Computed values

[PBE0] MnIrSn in F-43m (remark: in its own antiferromagnetic order): net moment = 0.00 μB/atom
[revPBE+D3] ScCu2 in I4/mmm: energy of formation = -0.24 eV/atom
[rVV10] L12 Rh₃Th: lattice constant a = 4.178 Å; vs measured: a = 4.173 Å (diffraction)
[HSE06+D3] rocksalt EuSe in Fm-3m, cubic: electronic permittivity = 6.77; vs measured: electronic permittivity = 5.3 (cubic)
[vdW-DF-cx] MnO₃Ti-I: lattice constant a = 5.094 Å, lattice constant c = 14.118 Å; vs measured: a = 5.155, c = 14.18 Å (pyrophanite, ilmenite type, 298 K, X-ray diffraction)
[OFR2] A15 Cr₃Ga in Pm-3n, cubic: net moment = 0.00 μB/atom
[PBE0] rocksalt CTa in Fm-3m, cubic: isotropic shear modulus = 248 GPa, isotropic Young's modulus = 603 GPa, isotropic Poisson's ratio = 0.217, elastic constant C11 = 818 GPa, elastic constant C12 = 124 GPa, elastic constant C13 = 124 GPa; vs measured: shear modulus = 220 GPa (B1, 300 K), Young's modulus = 537 GPa (face-centered cubic), Poisson's ratio = 0.24 (face centered cubic), C11 = 550 GPa (B1, single crystal, neutron data), C12 = 150 GPa (B1, single crystal, neutron data)
[r2SCAN+rVV10] zircon-type O₄TbV: lattice constant a = 7.130 Å, lattice constant c = 6.281 Å; vs measured: a = 7.166, c = 6.317 Å (zircon, powder x-ray diffraction)
[vdW-DF2] hausmannite (Mn₃O₄): elastic constant C33 = 118 GPa, elastic constant C44 = 45.2 GPa, elastic constant C66 = 29.3 GPa
[revPBE] Nb3Ir in Pm-3n: longitudinal speed of sound = 5.59 km/s, transverse speed of sound = 3.01 km/s, Debye temperature = 382 K; vs measured: Debye temperature = 409 K (A15)
[SCAN] spinel Cr₂Se₄Zn: volume = 20.7 Å³/atom
[PBE0] NaP₂S₆Sm in P2₁/c, monoclinic: lattice constant a = 11.901 Å, lattice constant b = 7.373 Å, lattice constant c = 11.131 Å, cell angle β = 112.54 degrees
[r2SCAN+rVV10] Cs₅P₅Se₁₂ in P-4, tetragonal: lattice constant a = 13.877 Å, lattice constant c = 7.524 Å; vs measured: a = 13.968, c = 7.546 Å (292 K, diffraction)
[B3LYP] hexagonal Mn₅Si₃ in P6₃/mcm, hexagonal: energy of formation = -0.06 eV/atom; vs measured: formation enthalpy = -231 kJ/mol (298 K)
[r2SCANh] tetragonal Na₃PS₄ in P-42₁c, tetragonal: theoretical band gap = 3.37 eV; vs measured: band gap = 4.05 eV (powder, UV-vis diffuse reflectance)
[r2SCAN+D4] GdIr2 in Fd-3m: volume = 17.9 Å³/atom; vs measured: volume = 17.93 Å³/atom (diffraction)
[r2SCAN0] defect chalcopyrite HgGa2S4 in I-4: energy of formation = -0.75 eV/atom
[BEEF-vdW] euclase (AlBeHO₅Si): isotropic shear modulus = 92.6 GPa, isotropic Young's modulus = 229 GPa, isotropic Poisson's ratio = 0.235, elastic constant C11 = 267 GPa, elastic constant C12 = 74.4 GPa, elastic constant C13 = 95.8 GPa
[vdW-DF-cx] B19 PtTi: lattice constant a = 4.583 Å, lattice constant b = 2.745 Å, lattice constant c = 4.827 Å; vs measured: a = 4.59 Å (powder, X-ray diffraction, on the paper's own axes)
[HSE06+D3] 2H-MoSe₂: elastic constant C33 = 88.5 GPa, elastic constant C44 = 32.2 GPa, elastic constant C66 = 86.0 GPa; vs measured: C33 = 54.9 GPa (femtosecond pump-probe), C44 = 18.8 GPa (single crystal, micro-Brillouin light scattering), C66 = 71 GPa (single crystal, micro-Brillouin light scattering)
[PBE+D3] CsO₁₂Se₂Ta₃ in P-3m1, trigonal: energy of formation = -2.16 eV/atom
[r2SCAN+D4] stannite-type Cu₂GeSe₄Zn: lattice constant a = 5.553 Å, lattice constant c = 11.153 Å; vs measured: a = 5.622, c = 11.06 Å (stannite, 300 K)
[HSEsol] C15 Cr₂Zr in Fd-3m, cubic (remark: in the listed cell's axes, as a mean over any domains of the calculated I4_1/amd structure): elastic constant C11 = 165 GPa, elastic constant C12 = 58.2 GPa, elastic constant C13 = 58.2 GPa, elastic constant C33 = 165 GPa, elastic constant C44 = 42.4 GPa, elastic constant C66 = 42.4 GPa
[rev-vdW-DF2] Cr2O3 in R-3c: elastic constant C33 = 334 GPa, elastic constant C44 = 146 GPa, elastic constant C66 = 87.4 GPa; vs measured: C33 = 362 GPa (single crystal), C44 = 159 GPa (eskolaite, 298 K)